r²SCAN predicts that orthorhombic Mn₃Cu₄Te (Amm2, no. 38) has a shear modulus of 44 GPa and a Young's modulus of 114 GPa.

r²SCAN predicts that cubic CoMnTe (F4̄3m, no. 216) has a shear modulus of 56 GPa and a Young's modulus of 145 GPa.

r²SCAN+rVV10 predicts that tetragonal HgCdSi₂P₄ (I4̄, no. 82) has a shear modulus of 43 GPa and a Young's modulus of 112 GPa.

r²SCAN predicts that rhombohedral Ni₁₈AlO₃₈ (R3̄, no. 148) has a shear modulus of 43 GPa and a Young's modulus of 106 GPa.

When TiO2 (P42/mnm) is measured, the shear modulus is 112.4 GPa (rutile, 298 K, isotropic average) and the Young's modulus is 285.1 GPa (Hill average of measured elastic constants). r²SCAN+U predicts that rutile (titanium(IV) oxide) has a shear modulus of 121 GPa and a Young's modulus of 310 GPa.

r²SCAN+rVV10 gives CdIn2PbAs4 (I-42m) a shear modulus of 24 GPa and a Young's modulus of 64 GPa.

r²SCAN predicts that Sr7Fe2Al2Ti4As2O17 (I4/mmm) has a shear modulus of 93 GPa and a Young's modulus of 227 GPa.

r²SCAN predicts that monoclinic PbY₂ZrO₆ (C2, no. 5) has a shear modulus of 68 GPa and a Young's modulus of 173 GPa.

r²SCAN predicts that LaPt5Al2 (I4/mmm) has a shear modulus of 46 GPa and a Young's modulus of 125 GPa.

r²SCAN gives triclinic KNa₂Sc₂TiSe₆ (P1̄, no. 2) a shear modulus of 31 GPa and a Young's modulus of 75 GPa.

r²SCAN predicts that LiTaCo2B8 (Amm2) has a shear modulus of 167 GPa and a Young's modulus of 408 GPa.

PBEsol gives hexagonal Mn₈AsSe₇ (P6̄m2, no. 187) a shear modulus of 37 GPa and a Young's modulus of 88 GPa.

r²SCAN+rVV10 predicts that tetragonal Ba₄Sb₂Se (I4̄2d, no. 122) has a shear modulus of 18 GPa and a Young's modulus of 46 GPa.

r²SCAN+rVV10 gives monoclinic CrPoI (P2₁/m, no. 11) a shear modulus of 14 GPa and a Young's modulus of 35 GPa.

r²SCAN+U gives tetragonal La₂Ti₂O₃Te₂ (I4/mmm, no. 139) a shear modulus of 47 GPa and a Young's modulus of 116 GPa.

r²SCAN+rVV10 gives rhombohedral Ca₂SnI₃ (R3̄m, no. 166) a shear modulus of 10 GPa and a Young's modulus of 24 GPa.

r²SCAN+U gives monoclinic Fe₄Ti₃O₁₂ (C2/m, no. 12) a shear modulus of 75 GPa and a Young's modulus of 197 GPa.

r²SCAN+U predicts that monoclinic Mg₉V₁₆O₂₅ (C2/m, no. 12) has a shear modulus of 113 GPa and a Young's modulus of 280 GPa.

r²SCAN+U predicts that Fe3(BO3)2 (Pnnm) has a shear modulus of 54 GPa and a Young's modulus of 144 GPa.

PBEsol gives tetragonal Ti₅Mn₄Ga (P4/mmm, no. 123) a shear modulus of 63 GPa and a Young's modulus of 169 GPa.

r²SCAN gives Zr7CN8 (C2/m) a shear modulus of 119 GPa and a Young's modulus of 299 GPa.

r²SCAN gives ZrTcO4 (I41md) a shear modulus of 92 GPa and a Young's modulus of 242 GPa.

r²SCAN gives orthorhombic Ca₂MnCuZn₂Si₂ (Pmmn, no. 59) a shear modulus of 39 GPa and a Young's modulus of 98 GPa.

r²SCAN gives orthorhombic Na₂Ti₂NbTe₅ (Pmm2, no. 25) a shear modulus of 29 GPa and a Young's modulus of 71 GPa.